{"compound": "ordered Sn0.5Ge1.5SiN4", "space_group": "R3m", "system": "neutral Ge vacancy (V_Ge), 28-atom cell, μ_i = μ_i(pure element)", "method": "GGA-PBEsol", "defect formation energy [eV]": 7.4}
{"compound": "LiSn", "space_group": "P2/m", "method": "SevenNet-l3i5 (machine-learned potential)", "energy of formation [eV/atom]": -0.3, "lab value": "LiSn (ζ): formation enthalpy = -70.2 kJ/mol"}
{"compound": "AlGa3In2N6", "space_group": "P31m", "system": "(10-10) surface plane, thickness t = 4.9 Å", "method": "GGA-PBEsol", "electron affinity [eV]": 4.4}
{"compound": "Ta2Nb2SSe7", "space_group": "Cm", "method": "PBE+D3(BJ)", "energy of formation [eV/atom]": -0.9}
{"compound": "As2CoIrPd2", "space_group": "Pmn21", "method": "GGA-PBE", "lattice constant a [Å]": 3.776, "lattice constant b [Å]": 6.668, "lattice constant c [Å]": 7.079}
{"compound": "GaAl2N3", "space_group": "Cm", "method": "mBJ", "calculated widest gap near the Fermi level [eV]": 4.213, "calculated gap between filled and empty levels [eV]": 4.213, "lab value": "GaAl2N3 (alloy, P63mc): band gap = 4.87 eV (film, optical transmittance and reflectance)"}
{"compound": "AlGaInP3", "space_group": "P3m1", "system": "neutral P vacancy (V_P) (next to 3 Al and 1 Ga), 36-atom cell, μ_i = μ_i(pure element)", "method": "WC", "remark": "doubtful: it includes the strain energy of another functional's geometry", "defect formation energy [eV]": 4.1}
{"compound": "zinc-blende ScN", "space_group": "F-43m", "system": "(110) surface, 6.8 Å film", "method": "HSE", "ionization energy [eV]": 4.2}
{"compound": "Al2Ni", "space_group": "P-3m1", "system": "neutral H interstitial (H_i), supercell size: 27 atoms, chemical potential limit: Ni-rich", "method": "GGA-PBEsol", "defect formation energy [eV]": 0.1}
{"compound": "ordered YSc1.5In0.5N3", "space_group": "C2/m", "method": "r²SCAN", "mean electron mass [m_e]": 0.34}
{"compound": "ordered GeS0.25Se0.75", "space_group": "Pm", "system": "neutral Se antisite on the Ge site (Se_Ge) (site 3 of 4), 32-atom cell, μ_i = μ_i(pure element)", "method": "rVV10", "defect formation energy [eV]": 1.7}
{"compound": "Al6As3P2Sb", "space_group": "Cm", "method": "MS2", "calculated band gap [eV]": 1.6}
{"compound": "elemental silicon", "space_group": "Ia-3", "system": "neutral H interstitial (H_i), 32-atom cell, μ_i = μ_i(pure element)", "method": "GGA-PBEsol", "remark": "doubtful: it includes the strain energy of another functional's geometry", "defect formation energy [eV]": 0.5}
{"compound": "NZr2", "space_group": "P42/mnm", "system": "(0 0 1) surface plane, thickness t = 4.9 Å", "method": "r²SCAN", "density of states within about 0.2 eV of the Fermi level [states/eV per atom]": 0.905}
{"compound": "AlInSe2Te", "space_group": "Cm", "system": "nanosheet, 2 monolayers", "method": "PBE+D3(BJ)", "density of states within about 0.2 eV of the Fermi level [states/eV per atom]": 0.129}
{"compound": "Pd3Si2Ti2", "space_group": "R3m", "method": "PET-OMat-S (machine-learned potential)", "elastic constant C44 [GPa]": 37.06}